GaAlN$_2$O$_8$ (space group C2, monoclinic), +1.6% biaxial strain in the (001) plane, other dimensions held | SevenNet-0 (machine-learned potential) | energy relative to the unstrained structure: 1.134 meV/atom | avg. in-plane stress (+ = tension): 0.978 GPa
Rh (space group Fm-3m) | DFT (PBEsol) | average volume per atom: 13.5 Å^3/atom [expt.: volume 13.75 Å³/atom (diffraction)]
BaSrV$_2$O$_6$ (space group Fm$\bar{3}$m, cubic) | PET-OMat-S (machine-learned potential) (remark: without LO-TO splitting) | top zone-centre optical mode: 712 cm⁻¹
InGa$_3$Al$_2$N$_6$ (space group Cm, monoclinic), -1% biaxial strain in the (001) plane | DFT (PBEsol) (remark: doubtful) | orientationally averaged effective hole mass (harmonic average): 0.601 m₀
Al$_3$B$_3$N$_5$P (space group Amm2, orthorhombic) | PET-OMAD-S (machine-learned potential) | E$_f$: -0.43 eV atom⁻¹
C40 NbSi2 (space group P6422), +1.5% uniaxial strain along [1-100] | AM05 | near-Fermi-level density of states (DOS, window half-width ≈ 0.2 eV): 0.384 states/eV per atom
B$_2$PN, isolated sheet, -3% biaxial strain in its plane | WC | ionisation energy: 4.44 eV
CoNi$_3$Si$_8$ (space group Cmmm, orthorhombic) | DFT (PBE) | near-Fermi-level density of states (DOS, window half-width ≈ 0.4 eV): 0.215 states/eV per atom
InZnVO$_4$ (space group P222$_1$, orthorhombic) | PBE+U | lattice parameter along the a axis: 6.251 angstrom | lattice constant b: 6.252 angstrom | c-axis length: 8.757 angstrom
SbMnSe$_3$ (space group C2/m, monoclinic) | rev-vdW-DF2 | E$_f$: -0.26 eV atom⁻¹
tellurium-I | PBEsol+D3(BJ) | average volume per atom: 29.9 Å^3/atom [expt.: volume 33.99 Å³/atom (diffraction)]
LaTiAl$_2$O$_6$ (space group P$\bar{3}$m1, trigonal) | SevenNet-0 (machine-learned potential) | C$_{44}$: 110.1 GPa | ν (Hill average): 0.330 | speed of sound (longitudinal, polycrystalline): 7.037 km/s | polycrystalline shear wave velocity: 3.548 km/s | θ$_D$ from the mean sound velocity: 523.9 K
monoclinic aluminum niobate (space group C2/m, monoclinic), +1% uniaxial strain along [100] | RPBE (remark: doubtful) | electron effective mass: 1.47 m₀
HfTiSi$_4$ (space group Amm2, orthorhombic), -0.75% uniaxial strain along [100] | DFT (PBE) | near-Fermi-level density of states (DOS, window half-width ≈ 0.2 eV): 0.240 states/eV per atom | energy relative to the unstrained structure: 0.695 meV/atom | axial stress under uniaxial loading (tensile positive): -1.828 GPa
titanium aluminum carbide 312 MAX phase | DFT (PBEsol) | average volume per atom: 12.4 Å^3/atom
CsGa$_7$ (space group R$\bar{3}$m, rhombohedral), -3% uniaxial strain along [1-100] | DFT (PBEsol) | c-axis length: 28.93 angstrom | mass per unit volume: 5.691 g/cm³ | ⟨d$_{NN}$⟩: 2.701 angstrom | smallest first-neighbour distance of gallium: 2.531 angstrom | maximum first-shell bond length around gallium: 2.853 angstrom | mean lateral strain ε$_{lat}$: 0.806 % [expt.: unstrained CsGa7 (R-3m): a = 6.62, c = 29.045 Å]
Pb$_2$Rh$_2$O$_5$ (space group P4/mmm, tetragonal) | SCAN | near-Fermi-level density of states (DOS, window half-width ≈ 0.2 eV): 0.468 states/eV per atom | spin polarisation near the Fermi level: -70.07 % | maximum site-projected spin moment: 0.942 Bohr magnetons
GaB5N5P (space group P3m1), +1.2% biaxial strain in the (0001) plane | DFT (PBE) | average volume per atom: 8.0 Å^3/atom
Ba$_2$YCu$_3$O$_8$ (space group P4/mmm, tetragonal), -1% biaxial strain in the (001) plane | PET-OMat-S (machine-learned potential) | energy relative to the unstrained structure: 2.383 meV/atom | avg. in-plane stress (+ = tension): -3.042 GPa
SnGeSb$_2$Te$_5$ (space group Cm, monoclinic) | DFT (PBEsol) | lattice parameter along the a axis: 13.48 angstrom | lattice constant b: 6.101 angstrom | c-axis length: 9.489 angstrom | mass per unit volume: 6.372 g/cm³ | ⟨d$_{NN}$⟩: 2.904 angstrom | cell angle beta (conventional cell): 134.2 deg [expt.: SnGeSb2Te5 (trigonal, P-3m1): density 6.46 g/cm³ (X-ray density)]
TiWO$_5$ (space group Amm2, orthorhombic), +6.75% shear strain between [100] and [010] | DFT (PBEsol) | ⟨d$_{NN}$⟩: 1.884 angstrom | smallest first-neighbour distance of tungsten: 1.815 angstrom | maximum first-shell bond length around tungsten: 2.000 angstrom
GeSiC$_2$ (space group P3m1, trigonal), +1% biaxial strain in the (0001) plane | DFT (PBEsol) (remark: without LO-TO splitting) | top zone-centre optical mode: 846 cm⁻¹
MnNiP$_2$S$_6$ (space group C2, monoclinic) | HSE06 hybrid DFT | maximum site-projected spin moment: 4.439 Bohr magnetons
CuGaBTe$_4$ (space group I$\bar{4}$, tetragonal), -1% uniaxial strain along [001] | DFT (PBE) | lattice parameter along the a axis: 5.555 angstrom | c-axis length: 11.94 angstrom | mass per unit volume: 5.899 g/cm³ | ⟨d$_{NN}$⟩: 2.391 angstrom | smallest first-neighbour distance of tellurium: 2.299 angstrom | maximum first-shell bond length around tellurium: 2.661 angstrom
Sn$_2$CO$_2$, isolated sheet, +1.5% biaxial strain in its plane | DFT (PBE) | computed lowest direct bandgap: 0.983 eV
WMoO$_6$ (space group P4/mmm, tetragonal), at 10 GPa | DFT-LDA (remark: doubtful) | near-Fermi-level density of states (DOS, window half-width ≈ 0.2 eV): 0.087 states/eV per atom
GaIn$_6$P$_7$ (space group R3m, rhombohedral) | DFT (PBEsol) | orientationally averaged effective hole mass (harmonic average): 0.127 m₀
BiMnS3 (space group C2/m), +0.75% biaxial strain in the (010) plane | r²SCAN+rVV10 | computed band gap: 0.46 eV
Zr$_3$Si$_3$N$_8$ (space group C2, monoclinic) | r2SCAN meta-GGA (remark: doubtful) | orientationally averaged effective hole mass (harmonic average): 1.550 m₀
SrFeNO$_2$ (space group P4/mmm, tetragonal), at 7.5 GPa | PBE+U | near-Fermi-level density of states (DOS, window half-width ≈ 0.2 eV): 0.362 states/eV per atom | spin polarisation near the Fermi level: 87.49 % | maximum site-projected spin moment: 3.355 Bohr magnetons
NaLiMg$_2$F$_6$ (space group Amm2, orthorhombic), at 10 GPa | DFT-LDA | average volume per atom: 9.0 Å^3/atom
D8m pentamolybdenum trisilicide, +0.5% biaxial strain in the (001) plane | DFT (PBE) | lattice parameter along the a axis: 9.736 angstrom | c-axis length: 4.897 angstrom | mass per unit volume: 8.070 g/cm³ | ⟨d$_{NN}$⟩: 2.525 angstrom | smallest first-neighbour distance of molybdenum: 2.449 angstrom | maximum first-shell bond length around molybdenum: 3.268 angstrom [expt.: unstrained Mo5Si3 (I4/mcm): density 8.14 g/cm³ (X-ray); unstrained Mo5Si3 (W5Si3 type, I4/mcm): a = 9.648, c = 4.913 Å]